DFT results

Calculations on tetragonal magnesium zinc oxide MgZn2O3 [I4/mmm, no. 139] (under 1.5 GPa pressure) with r²SCAN yield a calculated lowest direct band-gap energy E_dir of 3.509 eV. Experimentally, MgZn2O3 (alloy, P63mc) has a band gap of 3.99 eV (film, optical transmission).
Calculations on rhombohedral ordered Mg0.5Zn0.5Se [R3m, no. 160] with GLLB-SC yield a CBM effective mass of 0.16 m₀.
With PBEsol, we obtain for orthorhombic LiTiNO [Pmmn, no. 59] (remark: doubtful) a CBM effective mass of 0.82 m₀.
Calculations on cubic intermetallic ZrAuAl [F-43m, no. 216] with PET-OMAD-S (machine-learned potential) yield an incompressibility of 131 GPa.
Calculations on trigonal AlB2N3 [P3m1, no. 156] (under 1.5 GPa pressure) with r²SCAN0 yield a calculated lowest direct band-gap energy E_dir of 6.897 eV.
With AM05, we obtain for triclinic Cs2KRbAgAuP2 [P1, no. 1] an atomic volume of 32.1 Å^3/atom.
With HSE06, we obtain for orthorhombic AgAuCuSbSe4 [P222, no. 16] (fixed AgAuCuSbTe4 cell) a calculated band gap of 0.00 eV.
With WC, we obtain for CuHg2BSe2S2 [Pmn21] a calculated band gap of 0.20 eV.
With MACE-MPA-0+D3(BJ) (machine-learned potential), we obtain for YGaAl2N4 [Pmm2] (+1.2% uniaxial strain along [010]) an energy relative to the unstrained structure of 0.718 meV/atom and a uniaxial stress (+ tensile, − compressive) of 1.483 GPa.
Calculations on cubic titanium aluminum nitride Ti3AlN4 [Pm-3m, no. 221] with PBEsol yield an incompressibility of 287 GPa.
With DD-r²SCANH, we obtain for cubic radium zirconium oxide RaZrO3 [Pm-3m, no. 221] a calculated band gap of 5.55 eV.
Calculations on rhombohedral ordered Zn0.5Mg0.5Se0.25Te0.75 [R3m, no. 160] (fixed Cd2Mg2SeTe3 cell) with PBEsol (remark: doubtful) yield a static relative permittivity of 11.0.
With r²SCAN, we obtain for monoclinic strontium gallium oxide SrGa4O7 [C2/c, no. 15] (+1.5% [010] uniaxial strain) an energy relative to the unstrained structure of 1.219 meV/atom and a uniaxial stress (+ tensile, − compressive) of 1.859 GPa.
With r²SCAN, we obtain for rhombohedral potassium yttrium sulfide KYS2 [R-3m, no. 166] (-1% (11-20) biaxial strain) a static relative permittivity of 10.7.
Calculations on rhombohedral TiSi5C6 [R3, no. 146] with PBEsol yield a CBM effective mass of 0.62 m₀.
With r²SCAN+SOC, we obtain for tetragonal intermetallic NbCuAl [P4/nmm, no. 129] a density of states within about 0.2 eV of the Fermi energy of 0.520 states/eV per atom.
Calculations on trigonal magnesium mercury zinc telluride Mg4HgZnTe6 [P3m1, no. 156] (fixed Cd4HgZnTe6 cell) with r²SCAN yield a calculated lowest direct band-gap energy E_dir of 1.048 eV.
With rVV10, we obtain for trigonal Pd3TeS3Se2 [P3m1, no. 156] a lowest Γ-point phonon frequency excluding acoustic modes (imaginary reported as negative) of 35.11 1/cm.
Calculations on trigonal vanadium oxide V2O [P-3m1, no. 164] with revTPSS yield a density of states within about 0.2 eV of the Fermi energy of 0.671 states/eV per atom and a mean carrier speed at the Fermi energy of 2.525 10⁵ m/s.
With PET-OMAD-S (machine-learned potential), we obtain for rhombohedral Al4BSb5 [R3m, no. 160] a ΔE_f of 0.09 eV/atom.
With PET-OMat-S (machine-learned potential), we obtain for monoclinic Sc6As2PSe3 [C2/m, no. 12] (-1.2% [100] uniaxial strain) (remark: without LO-TO splitting) a highest-frequency Γ mode without LO–TO splitting of 311 1/cm.
Calculations on wolframite-type NiWO4 (-1% (001) biaxial strain) with HSE06 (remark: not the ground state) yield a longest W bond length in the first coordination shell of 2.103 Å and a (001) out-of-plane strain of 0.764 %.
Calculations on orthorhombic potassium sodium arsenide KNa2As [Pmmn, no. 59] with PET-OMat-S (machine-learned potential) yield an atomic volume of 30.7 Å^3/atom.
Calculations on LiTiRhPb [F-43m] with BLYP (remark: doubtful) yield a CBM effective mass of 1.81 m₀.
With PBEsol, we obtain for rhombohedral HgGa4P4Se [R3m, no. 160] an atomic volume of 21.5 Å^3/atom.
Calculations on In3Al2P2Sb3 [R3m] (+1.5% uniaxial strain along [1-100]) with PET-OMat-S (machine-learned potential) yield an energy relative to the unstrained structure of 1.037 meV/atom and a uniaxial stress (+ tensile, − compressive) of 0.766 GPa.
Calculations on orthorhombic ordered K0.5Na0.5CN [Pmc21, no. 26] with MACE-MPA-0 (machine-learned potential) (remark: doubtful: it relaxed to a cell whose proportions differ from the given one's by over 8%) yield a ΔE_f of -0.20 eV/atom.
Calculations on tetragonal intermetallic ScNbMoGa [P4mm, no. 99] with PBEsol yield an atomic volume of 17.1 Å^3/atom.
With vdW-DF-C09, we obtain for tetragonal scandium silver sulfide ScAgS2 [P-421m, no. 113] a harmonic mean of the directional hole effective masses of 0.588 m₀.
With HSE06, we obtain for tetragonal intermetallic CoPd2Ni [P4/mmm, no. 123] (remark: doubtful: it relaxed to a cell whose proportions differ from the given one's by over 8%) a net spin moment of 0.96 μ_B/atom.
With WC, we obtain for tetragonal intermetallic Hf2MoIn [P4/mmm, no. 123] (under 4 GPa pressure) an atomic volume of 19.0 Å^3/atom.
Calculations on orthorhombic intermetallic ScSn [Cmcm, no. 63] with HSEsol yield a lowest Γ-point phonon frequency excluding acoustic modes (imaginary reported as negative) of 73.81 1/cm.